GGA-PBE predicts that ordered Ba0.5Sr0.5MnO3 in P-3m1, No. 164 (SL with (m, n) = (2, 2)) (remark: not the ground state) has a magnetic moment per atom of 0.60 μB/atom. HSE03 predicts that a sheet of WSeTe (two layers, turned 180°, Se over a hollow) has a computed smallest valence-to-conduction band gap at the same k-point of 1.034 eV. PET-MAD-S 1.6 (machine-learned potential) predicts that ordered Cd0.25Mg0.25Zn0.5S in P-42m, No. 111 has a shear modulus (VRH average) of 24.86 GPa, a polycrystalline Young's modulus (Hill) of 66.35 GPa, an elastic constant C11 of 84.80 GPa, an elastic constant C12 of 56.61 GPa, an elastic constant C13 of 57.27 GPa and an elastic constant C33 of 89.94 GPa. MACE-MPA-0 (machine-learned potential) predicts that Sc2O3 in P-3m1 has a volume of 11.3 Å³/atom. When Sc2O3 (Ia-3) is measured, the volume is 11.80 Å³/atom (diffraction). r²SCAN gives Cd2AsCl in P3m1, No. 156 (remark: doubtful: it includes the strain energy of another functional's geometry) an E_form of -0.50 eV atom⁻¹. GGA-PBEsol gives MoSiC2 in P6_3mc, No. 186 an E_form of 0.28 eV atom⁻¹. GGA-PBE gives CoRh in P4/mmm, No. 123 (SL with (m, n) = (1, 1)) a volume of 12.6 Å³/atom. GGA-PBEsol gives ordered ZnS0.5Te0.5 in P-4m2, No. 115 an E_form of -0.55 eV atom⁻¹. TPSS gives CoIrAl2 in P4/mmm, No. 123 a magnetic moment per atom of 0.06 μB/atom. rev-vdW-DF2 predicts that a free-standing 2D crystal of iron(II) bromide has a work function Φ of 5.41 eV. PW91 predicts that a free-standing 2D crystal of tungsten disulfide has an ionization potential (IP) of 5.73 eV. GGA-PBEsol gives TaTiNb2Re4 in P2_1/m, No. 11 (SL with (m, n) = (2, 2)) an E_form of -0.22 eV atom⁻¹. PET-MAD-S 1.6 (machine-learned potential) gives Ta2NbCN2 in Amm2, No. 38 a volume of 11.6 Å³/atom. r²SCAN predicts that Pb2ZrRuO6 in R3m, No. 160 has a magnetic moment per atom of 0.20 μB/atom. PBE+D3(BJ) predicts that ordered Hf0.5Zr0.5TaS4 in P2/m, No. 10 has an E_form of -1.39 eV atom⁻¹. r²SCAN gives InGaPAs in Pmm2 (3 + 3 superlattice) an electron band mass of 0.06 mₑ.